Simulation summary

Within DFT (r2SCAN), hexagonal Cd3MgCa2 in P6_3/mmc is found to have a bulk resistivity at room temperature of 17.3 μΩ cm.
tetragonal PtThSi in I4_1md was studied in DFT (r2SCAN), where its bulk resistivity at room temperature equals 108.6 μΩ cm.
LiAg3 in Pm-3m was studied in DFT-PBEsol, where its bulk resistivity at room temperature equals 3.1 μΩ cm.
Experiment gives HfAl3 (I4/mmm) a resistivity of 16.8 μΩ cm (293 K). Within DFT-PBEsol, L12 hafnium trialuminide is found to have a bulk resistivity at room temperature of 7.7 μΩ cm.
Within DFT-PBEsol, trigonal Nb2ScCaN4 in P-3m1 is found to have a bulk resistivity at room temperature of 51.1 μΩ cm.
Within DFT (r2SCAN), antiperovskite SnSc3C is found to have a bulk resistivity at room temperature of 25.5 μΩ cm.
Within DFT (r2SCAN), rhombohedral TiBH in R-3m is found to have a bulk resistivity at room temperature of 8.7 μΩ cm.
trigonal Be7Os2LiSi2 in P3m1 was studied in DFT (r2SCAN), where its bulk resistivity at room temperature equals 40.2 μΩ cm.
Measurements on Pt2Si (I4/mmm) find a resistivity of 35.2 μΩ cm (film, 295 K, four-point probe). Within DFT-PBEsol, α-diplatinum silicide is found to have a bulk resistivity at room temperature of 4.2 μΩ cm.
cubic PtNaH3 in Pm-3m was studied in DFT (r2SCAN), where its bulk resistivity at room temperature equals 1.3 μΩ cm.
Within DFT-PBEsol, tetragonal Cu2SrSi2 in I4/mmm is found to have a bulk resistivity at room temperature of 9.7 μΩ cm.
Within DFT-PBEsol, rhombohedral Hf2BN in R-3m is found to have a bulk resistivity at room temperature of 19.9 μΩ cm.
KLaGe4 in P-3m1 was studied in DFT-PBEsol, where its bulk resistivity at room temperature equals 59.1 μΩ cm.
Within DFT (r2SCAN), orthorhombic SnBaH in Cmcm is found to have a bulk resistivity at room temperature of 65.3 μΩ cm.
tetragonal Ga2MgLi in P4/mmm was studied in DFT-PBEsol, where its bulk resistivity at room temperature equals 7.3 μΩ cm.
Ti2Ir2AlB2 in Cmmm was studied in DFT-PBEsol, where its bulk resistivity at room temperature equals 10.1 μΩ cm.
RbK7ZnSn in P3m1 was studied in DFT (r2SCAN), where its bulk resistivity at room temperature equals 7.0 μΩ cm.
tetragonal InPtPd4P in P4/mmm was studied in DFT-PBEsol, where its bulk resistivity at room temperature equals 12.7 μΩ cm.
tetragonal Al2Ga2La in I4/mmm was studied in DFT (r2SCAN), where its bulk resistivity at room temperature equals 20.8 μΩ cm.
Within DFT (r2SCAN), tetragonal NbTaS in P4/nmm is found to have a bulk resistivity at room temperature of 77.1 μΩ cm.
hexagonal Hf2ThB6 in P6/mmm was studied in DFT (r2SCAN), where its bulk resistivity at room temperature equals 8.6 μΩ cm.
Within DFT-PBEsol, hexagonal ruthenium monoboride (RuB) in P-6m2 is found to have a bulk resistivity at room temperature of 6.3 μΩ cm.
Within DFT-PBEsol, trigonal Ti2Mg2C in P-3m1 is found to have a bulk resistivity at room temperature of 16.9 μΩ cm.
NaCl-type indium arsenide was studied in DFT (r2SCAN), where its bulk resistivity at room temperature equals 34.7 μΩ cm.